{"compound": "Pb3TaF11", "space_group": "Fmmm", "method": "r2SCAN+rVV10", "V/N [Å³/atom]": 14}
{"compound": "cobalt oxyhydroxide (CoO2H)", "space_group": "P6_3/mmc", "method": "r2SCAN+rVV10", "V/N [Å³/atom]": 8, "experiment": "volume 7.77 Å³/atom (diffraction)"}
{"compound": "Be3Rh2I12", "space_group": "P622", "method": "r²SCAN", "V/N [Å³/atom]": 54}
{"compound": "copper(I) perrhenate (CuReO4)", "space_group": "Fd-3m", "method": "r²SCAN", "V/N [Å³/atom]": 13}
{"compound": "In4S3", "space_group": "Pnnm", "method": "r2SCAN+rVV10", "V/N [Å³/atom]": 25}
{"compound": "Y2(AsO4)(PO4)", "space_group": "I-4m2", "method": "r²SCAN", "V/N [Å³/atom]": 13}
{"compound": "Hf4TlC2Bi3", "space_group": "R-3m", "method": "r²SCAN", "V/N [Å³/atom]": 22}
{"compound": "CsGdF4", "space_group": "P2_1/m", "method": "r²SCAN", "V/N [Å³/atom]": 19}
{"compound": "Sr8O7", "space_group": "Fm-3m", "method": "r2SCAN+rVV10", "V/N [Å³/atom]": 19}
{"compound": "ScTaN", "space_group": "P4/nmm", "method": "r²SCAN", "V/N [Å³/atom]": 14}
{"compound": "Sr5Pt2Cu2Sb4Cl2", "space_group": "R-3m", "method": "r2SCAN+rVV10", "V/N [Å³/atom]": 27}
{"compound": "Ca3Os4Si4", "space_group": "I4/mmm", "method": "r²SCAN", "V/N [Å³/atom]": 19}
{"compound": "InHf2GeTe2", "space_group": "P-4m2", "method": "r2SCAN+rVV10", "V/N [Å³/atom]": 22}
{"compound": "vanadium monosulfide (VS)", "space_group": "Pmmn", "method": "PBEsol", "V/N [Å³/atom]": 13, "experiment": "VS (P63/mmc): volume 14.21 Å³/atom (diffraction)"}
{"compound": "K3SbH2", "space_group": "P3_1", "method": "r2SCAN+rVV10", "V/N [Å³/atom]": 26}
{"compound": "RbThAgPo3", "space_group": "Cmcm", "method": "r2SCAN+rVV10", "V/N [Å³/atom]": 37}
{"compound": "Ge3I4Br2", "space_group": "P21/c", "method": "r2SCAN+D4", "V/N [Å³/atom]": 35}
{"compound": "AgCu3Cl4", "space_group": "I-42m", "method": "r²SCAN", "V/N [Å³/atom]": 21}
{"compound": "Y2Fe9Al8", "space_group": "R-3m", "method": "r²SCAN", "V/N [Å³/atom]": 15}
{"compound": "CaCdO2", "space_group": "Fd-3m", "method": "HSE06", "V/N [Å³/atom]": 13}
{"compound": "NaCa14B5N15", "space_group": "P4/m", "method": "r²SCAN", "V/N [Å³/atom]": 15}
{"compound": "MgBe2F6", "space_group": "P4_32_12", "method": "r²SCAN", "V/N [Å³/atom]": 14}
{"compound": "Hf4Ti2C2N3", "space_group": "C2/m", "method": "PBEsol", "V/N [Å³/atom]": 12}
{"compound": "Nb2Mo2MnBeAlSi", "space_group": "Fmmm", "method": "r²SCAN", "V/N [Å³/atom]": 14}
{"compound": "B6PoO12", "space_group": "R-3", "method": "r2SCAN+rVV10", "V/N [Å³/atom]": 12}
{"compound": "TiTaGeSi3", "space_group": "C2", "method": "r²SCAN", "V/N [Å³/atom]": 15}
{"compound": "KAg2VO4", "space_group": "C2/c", "method": "r2SCAN+rVV10", "V/N [Å³/atom]": 15}
{"compound": "Zn2VO4", "space_group": "Imma", "method": "r²SCAN", "V/N [Å³/atom]": 11}
{"compound": "Re2SiP2", "space_group": "Pbcn", "method": "r²SCAN", "V/N [Å³/atom]": 14}
{"compound": "Gd4Y12O23", "space_group": "P1", "method": "r²SCAN", "V/N [Å³/atom]": 16}
{"compound": "ordered Sr0.5Ca0.5CoSi", "space_group": "Pmma", "method": "r²SCAN", "V/N [Å³/atom]": 21}
{"compound": "ordered Cu3PSe2.5S1.5", "space_group": "Pm", "method": "r²SCAN", "V/N [Å³/atom]": 19}